First-principles data

DFT (PBEsol) predicts that CaInN (P4/nmm) has an energy of formation of -0.6 eV per atom.
r2SCAN meta-GGA gives InGa2P3 (I-4m2) ((001) in-plane biaxial strain of -2.4%) a calculated smallest direct gap of 1.726 eV.
DFT (PBEsol) predicts that Ba2InO3F (P4/nmm) ((001) in-plane biaxial strain of -1%) has an energy relative to the unstrained cell of 1.696 meV/atom and a mean in-plane stress, positive in tension of -1.619 GPa.
r2SCAN meta-GGA gives L12 TaRh3 (-1.2% strain applied along the [110] axis) a density of 14.18 g/cm³, a mean distance to the nearest neighbour of 2.699 Å, a shortest distance from Rh to its first shell of neighbours of 2.699 Å, a longest distance from Rh to its first shell of neighbours of 2.735 Å and a mean transverse strain of 0.292 %.
r2SCAN meta-GGA predicts that Sc4Zr3TiIn4 (C2/m) has an energy of formation of -0.4 eV per atom.
DFT-LDA gives rock-salt SrO (Fm-3m) (remark: without LO-TO splitting) a top optical phonon of 218 cm⁻¹. Experimentally, SrO (Fm-3m) has a highest zone-centre phonon of 227 cm⁻¹ (infrared dielectric response).
HSE06 hybrid DFT predicts that NiAl4Si (P4/mmm) has a density of states within about 0.2 eV of the Fermi level of 0.272 states/eV per atom, a shear modulus (Hill average) of 55.49 GPa, a Young's modulus (Hill average) of 140.9 GPa, an elastic constant C11 of 180.4 GPa, an elastic constant C12 of 73.06 GPa and an elastic constant C13 of 64.19 GPa.
r2SCAN meta-GGA predicts that TaNb2N (Cmmm) has a density of states within about 0.2 eV of the Fermi level of 0.571 states/eV per atom and a mean Fermi velocity of 4.030 10⁵ m/s.
DFT (PBEsol) gives InAlBAs3 (Pmn21) a calculated smallest direct gap of 0.253 eV.
r2SCAN meta-GGA predicts that cuprous tetrachloroaluminate (CuAlCl4) (C2) has a highest zone-centre vibration of the computed cell of 499.0 cm⁻¹.
DFT (PBEsol) predicts that In3GaN2As2 (P3m1) has an elastic constant C33 of 153.9 GPa, an elastic constant C44 of 29.99 GPa, a Poisson's ratio (Hill average) of 0.320, a Vickers hardness (empirical estimate) of 5.194 GPa, a longitudinal speed of sound in a polycrystal of 4.599 km/s and a transverse speed of sound in a polycrystal of 2.364 km/s.
revTPSS predicts that CdPb3Se3Te (R3m) (remark: doubtful: it relaxed to a cell whose proportions differ from the given one's by over 8%) has an energy of formation of -0.4 eV per atom.
CAM-B3LYP gives beta-carborundum ((111) in-plane biaxial strain of +1%) a lowest optical phonon at the zone centre (negative if imaginary) of 798.1 cm⁻¹.
HSE06 hybrid DFT gives ScPt2Ga (P6_3/mmc) a density of states within about 0.2 eV of the Fermi level of 0.520 states/eV per atom, a shear modulus (Hill average) of 40.35 GPa, a Young's modulus (Hill average) of 111.8 GPa, an elastic constant C11 of 222.6 GPa, an elastic constant C12 of 160.8 GPa and an elastic constant C13 of 116.7 GPa.
DFT (PBEsol) gives IrSiGe (Pmn2_1) a bulk modulus of 164 GPa.
r2SCAN meta-GGA gives Mg2Cd3Se5 (R3m) a lowest optical phonon at the zone centre (negative if imaginary) of 25.82 cm⁻¹, a mean electronic relative permittivity of 5.449 and a long-wavelength refractive index (mean over directions) of 2.334.
HSE06 hybrid DFT predicts that TaTi3C2N2 (I4/mmm) has a density of states within about 0.2 eV of the Fermi level of 0.281 states/eV per atom.
HSE06 hybrid DFT gives RbScO2 (P6_3/mmc) (-1% strain applied along the [1-100] axis) a calculated band gap of 5.0 eV.
PBEsol+U+D3(BJ)-ATM gives zinc metavanadate (ZnV2O6) (C2) (remark: doubtful: this method may have relaxed the cell to another structure than the given one) a mean electronic relative permittivity of 4.521.
DFT-LDA predicts that Al2PSb (R-3m) has a density of states within about 0.2 eV of the Fermi level of 0.366 states/eV per atom.
PET-MAD-S 1.6 (machine-learned potential) gives MgHg2TeSSe (P2_1) an energy of formation of -0.6 eV per atom.
AM05 gives Nb3Pd (P4/mmm) (remark: doubtful) a density of states within about 0.2 eV of the Fermi level of 1.050 states/eV per atom.
r²SCAN+D4 predicts that Ga5Al2As4Sb3 (R3m) ((10-10) in-plane biaxial strain of -1.5%) has a volume of 25 Å³ per atom.
DFT (PBEsol) predicts that Cs2K2ZnP2 (R-3m) has a lowest optical phonon at the zone centre (negative if imaginary) of 40.57 cm⁻¹.